Simulation summary

Within HSE06+D3(BJ), HfPtSe6Sn in R3 ((0001) in-plane biaxial strain of +1.2%) is found to have an atomic volume of 23 A^3/atom.
stannite-type Ag2S4SnZn was studied in PBEsol, where its atomic volume equals 22 A^3/atom.
AlBi2O6Sc in R3 was studied in r2SCAN+D3(BJ), where its atomic volume equals 12 A^3/atom.
Within PBEsol, Al6Fe3HfTi2 in Imm2 is found to have an atomic volume of 14 A^3/atom.
Within TM, HfNNb2 in P4/nmm is found to have an atomic volume of 15 A^3/atom.
Ga3InPSb3 in P3m1 was studied in GAM, where its atomic volume equals 30 A^3/atom.
Ga2Mg in P6/mmm was studied in r2SCAN, where its atomic volume equals 18 A^3/atom. In experiments on Ga2Mg (P63/mmc), the volume is 19.01 Å³/atom (diffraction).
GeHgS in P3m1 ((0001) in-plane biaxial strain of +2.4%) was studied in BEEF-vdW, where its atomic volume equals 31 A^3/atom.
Within PET-OMat-S (machine-learned potential), Cd3MgS4 in P3m1 is found to have an atomic volume of 25 A^3/atom.
AsCu2Ge4Sb5 in Cm was studied in PBEsol, where its atomic volume equals 26 A^3/atom.
Within BLYP, C4Nb3Zr in Cmmm is found to have an atomic volume of 12 A^3/atom.
8H-SiC in P63mc was studied in GFN1-xTB (tight binding), where its atomic volume equals 11 A^3/atom. Measurements on SiC (P63mc) find a volume of 10.34 Å³/atom (8-layer polytype, diffraction).
Ga2H2Sr in P-3m1 was studied in PBEsol, where its atomic volume equals 15 A^3/atom. In the lab, it shows a volume of 15.71 Å³/atom (diffraction).
Within HSE06, AlAs4In3 in Pmm2 is found to have an atomic volume of 27 A^3/atom.
Within CHGNet 0.3.0 (machine-learned potential), BaMgMoO6Sr in F-43m is found to have an atomic volume of 13 A^3/atom.
Ga5InP5Sb in P3m1 ((0001) in-plane biaxial strain of +1.2%) was studied in r2SCAN+SOC, where its atomic volume equals 23 A^3/atom.
HgCdS2 in Cm was studied in PBEsol, where its atomic volume equals 25 A^3/atom.
Ge2Sb2SnTe6 in R3m (at 4 GPa) was studied in r2SCAN+rVV10, where its atomic volume equals 28 A^3/atom.
Within r2SCAN+rVV10, AlPtSr2 in R3m is found to have an atomic volume of 34 A^3/atom.
Within PBEsol, Ge3HfO8 in C2/m is found to have an atomic volume of 10 A^3/atom.
As2Ga7P3Sb2 in R3m was studied in PET-OMat-S (machine-learned potential), where its atomic volume equals 24 A^3/atom.
AgKOS3Zn3 in Cm was studied in r2SCAN, where its atomic volume equals 20 A^3/atom.
AlN in F-43m (at 3 GPa) was studied in r2SCAN, where its atomic volume equals 10 A^3/atom. Measurements on AlN (P63mc) at ambient pressure find a volume of 10.43 Å³/atom (diffraction).
Within rev-vdW-DF2, 3R-Se2W is found to have an atomic volume of 21 A^3/atom. In experiments on Se2W (P63/mmc), the volume is 20.15 Å³/atom (diffraction).